Simulation summary

formula, symmetry, system, method, remark, result, lab value
monoclinic SnGe4STe4, Cm, "(010) face, 4.2 Å slab", WC, doubtful: it includes the strain energy of another functional's geometry, surface energy σ 0.28 J/m2, -
rhombohedral Mg2AsI, R3m, "neutral missing As atom, simulation box of 28 atoms", GGA-PBE, -, mean outward relaxation of the nearest neighbours around the defect -0.091 Å; largest displacement magnitude among host-lattice atoms 0.968 Å, -
2H-CdI2, -, "two-dimensional structure, 2-layer", PBE+D3(BJ), -, cleaving energy 0.23 J/m2, -
monoclinic Sb3GaSeS3Te2, Cm, "two-dimensional structure, 1 monolayer", r2SCAN+D3(BJ), -, calculated VBM–CBM gap 0.72 eV, -
trigonal GeSi4C, P3m1, "neutral native C interstitial, 24-atom supercell, referenced to the pure elements", MACE-MPA-0 (machine-learned potential), -, defect formation enthalpy ΔHf 1.51 eV, -
Ru2Si, Pnma, "(001) surface, 3.7 Å film", GGA-PBEsol, -, electronic density of states near the Fermi level (within about 0.2 eV) 0.845 states/eV per atom, -
trigonal In2GaSbAs2, P3m1, "(11-20) face, 6.6 Å slab", LDA, doubtful: it includes the strain energy of another functional's geometry, surface energy σ 0.66 J/m2, -
orthorhombic RbKNb2O6, Amm2, "substitutional N impurity at the O site (site 4 of 4), 8.33% N-doped", PBE0@PBE, doubtful, calculated largest energy gap near the Fermi level 2.848 eV, -
orthorhombic AgCuS, Pnma, "substitutional P impurity at the S site, 12.5% P-doped", GGA-PBEsol, -, cell length a 7.961 Å; unit-cell parameter b 3.865 Å; c 6.656 Å; average distance from the dopant site to its 5 nearest neighbors 2.330 Å; change in cell volume per atom 0.519 %, -
monoclinic Hf2TiS6, C2/m, -, GLLB-SC, -, calculated Eg^dir 1.000 eV, -
orthorhombic Pb3S2Se, Immm, "(010) face, 9.0 Å slab", r2SCAN+rVV10, -, surface energy σ 0.41 J/m2, -
monoclinic GeSiO4, P2_1, "(001) face, 14.1 Å slab", PW91, -, E_vac − E_VBM 8.00 eV, -
Ga6P5As, P3m1, "neutral H interstitial, 48-atom cell", GGA-PBEsol, -, largest displacement magnitude among host-lattice atoms 0.596 Å, -
cubic CoCu3, Pm-3m, -, GGA-PBE, -, "speed of sound (longitudinal, polycrystalline) 4.942 km s⁻¹; polycrystalline transverse sound velocity 2.392 km s⁻¹; θD from elastic constants 352.0 K", -
sulvanite Cu3VS4, -, -, r²SCAN, -, calculated VBM–CBM gap 1.16 eV, "band gap = 1.55 eV (powder, optical spectroscopy)"
trigonal MgZn2O3, P3m1, "substitutional Ga impurity at the Zn site (site 3 of 4), on 1 of 12 sublattice sites", PET-OMat-S (machine-learned potential), -, substitution energy -0.09 eV, -
GaAl2N3, Imm2, "(010) surface, 9.4 Å film", PBE+D3(BJ), -, electron affinity (EA) 3.43 eV, -
C15 ZrFe2, Fd-3m, "neutral Zr on the Fe site, 24-atom supercell, Zr-rich conditions", GGA-PBEsol, -, defect formation enthalpy ΔHf 0.90 eV, -
cubic Na2Cd3S4, P-43m, "neutral native Na interstitial, 36-atom supercell, referenced to the pure elements", GGA-PBE, doubtful: it includes the strain energy of another functional's geometry, defect formation enthalpy ΔHf 0.06 eV, -
Hf3SSe5, Cm, "sheet, 3 layers", GGA-PBE, doubtful, E_vac − E_VBM 5.84 eV, -
InGa2Bi3, P3m1, "neutral Bi vacancy (next to 1 Ga and 3 In), 24-atom cell, from the pure elements", SevenNet-l3i5 (machine-learned potential), -, defect formation enthalpy ΔHf 1.15 eV, -
orthorhombic LaSb2, Cmce, "neutral H interstitial defect, simulation box of 24 atoms", GGA-PBE, -, largest displacement magnitude among host-lattice atoms 0.467 Å, -
orthorhombic Zr2SO3, Pmn2_1, -, GGA-PBEsol, doubtful: the cell and its end members may not have kept one structure, alloy formation enthalpy from the Pnma parent compounds ZrO2 and ZrS2 129.5 meV atom⁻¹, -
ScAlN2, Pmmn, -, PET-OMAD-S (machine-learned potential), -, E_form -1.66 eV per atom, -